formula & space group & case & theory & result & measured \\
\hline
Ga4Al2P3Sb3 & P3m1 & Ge at the Ga position (site 2 of 4), 1 out of 12 & r²SCAN & lattice parameter a 4.120 Å; length of lattice vector c 20.14 Å; average distance from the impurity site to the 4 nearest atoms 2.561 Å; relative change in volume per atom 0.527 % & - \\
NiIn2Te4 & I-4 & Fe at the Ni position, 1 out of 5 & r²SCAN & lattice parameter a 6.139 Å; length of lattice vector c 12.43 Å; average distance from the impurity site to the 4 nearest atoms 2.645 Å; relative change in volume per atom 4.299 % & - \\
K2BaThS4 & P2/m & Sb substituting for S (next to 2 Ba, 3 K and 1 Th), 1 in 16 & r²SCAN & lattice parameter a 7.766 Å; unit-cell edge length b 4.339 Å; length of lattice vector c 7.825 Å; average distance from the impurity site to the 6 nearest atoms 3.326 Å; relative change in volume per atom 2.443 % & - \\
cubic perovskite potassium iron trifluoride & - & O at the F position, with 8.33% oxygen & r²SCAN & lattice parameter a 4.076 Å; average distance from the impurity site to the 2 nearest atoms 1.870 Å; relative change in volume per atom -1.069 % & - \\
CsK2I3 & P-3m1 & - & r²SCAN & lattice parameter a 5.158 Å; length of lattice vector c 12.78 Å; D_calc 3.337 g/cm^3; average nearest-neighbour interatomic distance 3.620 Å; average nearest-neighbor distance around K (CN = 6) 3.576 Å & - \\
PtV2S6 & - & sheet & r²SCAN & lattice parameter a 3.090 Å; unit-cell edge length b 17.82 Å; thickness d from the bottommost to the topmost atom 3.504 Å & - \\
VMn3Te8 & - & Cr substituting for Mn in a sheet, 1 in 9 & r²SCAN & lattice parameter a 7.610 Å; thickness d from the bottommost to the topmost atom 3.253 Å; average distance from the impurity site to the 6 nearest atoms 2.727 Å; areal strain based on area per atom -0.305 % & - \\
Ba2CuO3 & Immm & Zn at the Cu position, 1 out of 5 & GGA-PBEsol & lattice parameter a 3.742 Å; unit-cell edge length b 4.139 Å; length of lattice vector c 12.93 Å; average distance from the impurity site to the 4 nearest atoms 2.037 Å; relative change in volume per atom 0.810 % & - \\
Rb2NbF2Br4 & C2/m & - & r²SCAN & lattice parameter a 9.548 Å; unit-cell edge length b 10.58 Å; length of lattice vector c 7.017 Å; D_calc 3.829 g/cm^3; average nearest-neighbour interatomic distance 2.493 Å; interaxial angle β in the conventional cell 130.5 ° & - \\
MgInAlO4 & Cm & - & r²SCAN & lattice parameter a 10.29 Å; unit-cell edge length b 6.070 Å; length of lattice vector c 5.997 Å & - \\
Mn4RuCo3 & Pmmm & Zn substituting for Co (site 1 of 2), 1 in 12 & r²SCAN & lattice parameter a 2.885 Å; unit-cell edge length b 4.130 Å; length of lattice vector c 8.248 Å; average distance from the impurity site to the 8 nearest atoms 2.573 Å; relative change in volume per atom 2.247 % & - \\
NbRhCo4 & F-43m & Cu at the Co position, 1 out of 16 & r²SCAN & lattice parameter a 6.675 Å; average distance from the impurity site to the 6 nearest atoms 2.385 Å; relative change in volume per atom 0.075 % & - \\
Ir4Ni & C2/m & - & GGA-PBEsol & lattice parameter a 8.435 Å; unit-cell edge length b 3.768 Å; length of lattice vector c 5.963 Å & - \\
Ca3La2 & R-3m & - & r²SCAN & lattice parameter a 3.842 Å; length of lattice vector c 48.00 Å; D_calc 3.231 g/cm^3; average nearest-neighbour interatomic distance 3.769 Å; shortest interatomic distance 3.660 Å & - \\
HgZnC4N4Se4 & I-4 & B at the C position, 1 out of 8 & r²SCAN & lattice parameter a 11.32 Å; length of lattice vector c 4.869 Å; avg. dopant–NN distance 1.286 Å; relative change in volume per atom 0.073 % & - \\
Cd3S2Te & Imm2 & - & HSE06 & lattice parameter a 4.321 Å; unit-cell edge length b 12.97 Å; length of lattice vector c 6.088 Å; D_calc 5.149 g/cm^3; average nearest-neighbour interatomic distance 2.595 Å; shortest interatomic distance 2.553 Å & - \\
GeAs2Te4 & R-3m & Cl at the As position, 1 out of 8 & rev-vdW-DF2 & lattice parameter a 4.172 Å; length of lattice vector c 38.75 Å; average distance from the impurity site to the 6 nearest atoms 3.197 Å; relative change in volume per atom 0.126 % & - \\
enargite-type copper selenophosphate & - & Hg at the Cu position (site 1 of 2), with 8.33% mercury & r²SCAN & lattice parameter a 7.851 Å; unit-cell edge length b 6.686 Å; length of lattice vector c 6.413 Å; average distance from the impurity site to the 4 nearest atoms 2.680 Å; relative change in volume per atom 3.127 % & - \\
Ti2MnIr2NiAl2 & P-4m2 & - & r²SCAN & lattice parameter a 4.210 Å; length of lattice vector c 6.033 Å & - \\
Ba3Ga3Si2TaO14 & P321 & Zn at the Ga position, 1 out of 6 & HSE06 & lattice parameter a 8.576 Å; length of lattice vector c 5.208 Å; average distance from the impurity site to the 4 nearest atoms 1.939 Å; relative change in volume per atom 0.911 % & - \\
TiNbZnSn & Pmmm & Sb at the Sn position, 1 out of 8 & r²SCAN & lattice parameter a 3.960 Å; unit-cell edge length b 4.069 Å; length of lattice vector c 4.299 Å; average distance from the impurity site to the 12 nearest atoms 2.913 Å; relative change in volume per atom 0.055 % & - \\
fergusonite YNbO4 & C2/c & Pd substituting for Nb, 1 in 8 & HSE06 & lattice parameter a 6.950 Å; unit-cell edge length b 10.95 Å; length of lattice vector c 5.043 Å; relative change in volume per atom -0.499 % & - \\
LiBa2RuO6 & Fm-3m & Ca at the Ba position, 1 out of 8 & r²SCAN & lattice parameter a 8.011 Å; average distance from the impurity site to the 12 nearest atoms 2.772 Å; relative change in volume per atom -1.860 % & - \\
Ti4AgAl5 & P4/mmm & - & r²SCAN & lattice parameter a 2.837 Å; length of lattice vector c 19.99 Å; D_calc 4.481 g/cm^3; average nearest-neighbour interatomic distance 2.818 Å; shortest interatomic distance 2.793 Å & - \\
CuHgSeBr & Pmma & - & r²SCAN & lattice parameter a 10.03 Å; unit-cell edge length b 4.283 Å; length of lattice vector c 9.748 Å & a = 10.201, b = 4.312, c = 9.256 Å (diffraction, on the paper's own axes) \\
La2Zr3Zn2 & - & thin (11-20)-oriented layer, thickness: approx. 8 Å, indexing: ordered cell & GGA-PBEsol & lattice parameter a 7.960 Å; unit-cell edge length b 8.800 Å; average nearest-neighbour interatomic distance 2.886 Å; thickness d from the bottommost to the topmost atom 5.698 Å & - \\
CdZn2S3 & R3m & - & r²SCAN & lattice parameter a 3.908 Å; length of lattice vector c 29.14 Å & - \\
CaY2Se4 & P2/m & - & HSE06 & lattice parameter a 7.035 Å; unit-cell edge length b 4.130 Å; length of lattice vector c 7.205 Å & - \\
La2CuAl3 & P6_3/mmc & - & r²SCAN & lattice parameter a 5.810 Å; length of lattice vector c 8.745 Å & - \\
K3Ag3Sb2 & R-3m & - & HSE06 & lattice parameter a 6.239 Å; length of lattice vector c 22.85 Å; D_calc 4.428 g/cm^3; average nearest-neighbour interatomic distance 3.088 Å; average nearest-neighbor distance around Sb (CN = 3) 2.721 Å & - \\
Hf2VPtN & P4/mmm & - & r²SCAN & lattice parameter a 4.405 Å; length of lattice vector c 3.845 Å & - \\
Sr2Ca6Ir & Fm-3m & Pt at the Ir position, 1 out of 4 & r²SCAN & lattice parameter a 11.44 Å; average distance from the impurity site to the 6 nearest atoms 2.821 Å; relative change in volume per atom 0.083 % & - \\